First-principles data

Sc₆GaN₇ [No. 12]; r2SCAN+rVV10; volume: 11 Å³/atom
Li₄YSbO₆ [No. 5]; SevenNet-l3i5 (machine-learned potential); volume: 11 Å³/atom
Zn₅Se₄Te [No. 119], ε_biax = -2% in the (100) plane; SevenNet-0 (machine-learned potential); volume: 24 Å³/atom
TiTa [Cmmm], +3% biaxial strain in the (001) plane; SevenNet-0 (machine-learned potential); volume: 18 Å³/atom
tungsten monophosphide (WP) [No. 187], under 2.5 GPa pressure; DFT-PBEsol; volume: 14 Å³/atom [measured: WP (Pnma) at ambient pressure: volume 14.39 Å³/atom (diffraction)]
Zr₃Al₃C₅ [No. 194]; DFT-r2SCAN; volume: 12 Å³/atom
copper(I) gallium oxide (CuGaO₂) [No. 107], under 8 GPa pressure; r2SCAN+D3(BJ); volume: 11 Å³/atom [measured: CuGaO2 (R-3m) at ambient pressure: volume 11.32 Å³/atom (diffraction)]
InBP2 [R3m]; DFT (LDA); volume: 18 Å³/atom
Ni2AsSb [P-6m2]; DFT-PBEsol; volume: 15 Å³/atom
Ga₃AlN₄ [No. 38], -1% [010] uniaxial strain; GFN1-xTB (tight binding); volume: 13 Å³/atom
tellurium (Te) [No. 12]; rev-vdW-DF2 (remark: doubtful: it relaxed to a cell whose proportions differ from the given one's by over 8%); volume: 33 Å³/atom [measured: Te (P3121): volume 34.00 Å³/atom (diffraction)]
HfAl [P4/mmm]; DFT-r2SCAN; volume: 19 Å³/atom
MoPdGe [No. 189]; MACE-MPA-0 (machine-learned potential) (remark: doubtful: it relaxed to a cell whose proportions differ from the given one's by over 8%); volume: 15 Å³/atom
Ag [R-3m]; r2SCAN+D3(BJ); volume: 17 Å³/atom [measured: Ag (Fm-3m): volume 16.87 Å³/atom (diffraction)]
SnSi2O6 [C2], -1.5% uniaxial strain along [100]; DFT-PBEsol; volume: 14 Å³/atom
CaPbTi₂O₆ [No. 123], under 4 GPa pressure; DFT-PBEsol; volume: 11 Å³/atom
KNaBeF₄ [No. 173]; DFT-r2SCAN; volume: 15 Å³/atom
Cs₂HgO₂ [No. 139], ε_biax = +1% in the (001) plane; DFT-PBEsol; volume: 29 Å³/atom [measured: unstrained Cs2HgO2 (I4/mmm): volume 27.46 Å³/atom (diffraction)]
CoPtNi₂Si₄ [No. 6], ε_biax = -1.2% in the (001) plane; GFN1-xTB (tight binding) (remark: doubtful: it relaxed to a cell whose proportions differ from the given one's by over 8%); volume: 14 Å³/atom
GaAl₃O₆ [No. 155]; SevenNet-0+D3(BJ) (machine-learned potential); volume: 9 Å³/atom
HfRuSi [No. 216]; DFT-PBEsol; volume: 18 Å³/atom
CdSn₃O₄ [No. 99]; DFT (LDA); volume: 17 Å³/atom
Co₃Ni₄Ge₄ [No. 156], ε_biax = +0.5% in the (11-20) plane; DFT-PBEsol; volume: 12 Å³/atom
Ga₂AlP₃ [No. 44]; PET-OMat-S (machine-learned potential); volume: 21 Å³/atom
Ge11Si [Cm], +1% biaxial strain in the (010) plane; DFT-PBEsol; volume: 23 Å³/atom
hcp titanium, +0.75% [0001] uniaxial strain; DFT (LDA); volume: 16 Å³/atom [measured: unstrained Ti (P63/mmc): volume 17.66 Å³/atom (diffraction)]
Lu₂IrNi [No. 225]; DFT-PBEsol; volume: 18 Å³/atom
PtNiGeSi [No. 4]; PET-OMat-S (machine-learned potential); volume: 14 Å³/atom
Ti2CrN3 [C2/c]; MACE-MPA-0 (machine-learned potential); volume: 9 Å³/atom
Sn2SSe [R-3m]; DFT-r2SCAN; volume: 26 Å³/atom
β-MoB [Cmcm]; r2SCAN+rVV10; volume: 10 Å³/atom [measured: MoB (I41/amd): volume 10.23 Å³/atom (diffraction)]
YRu4Al8 [I4/mmm]; PET-OMat-S (machine-learned potential); volume: 16 Å³/atom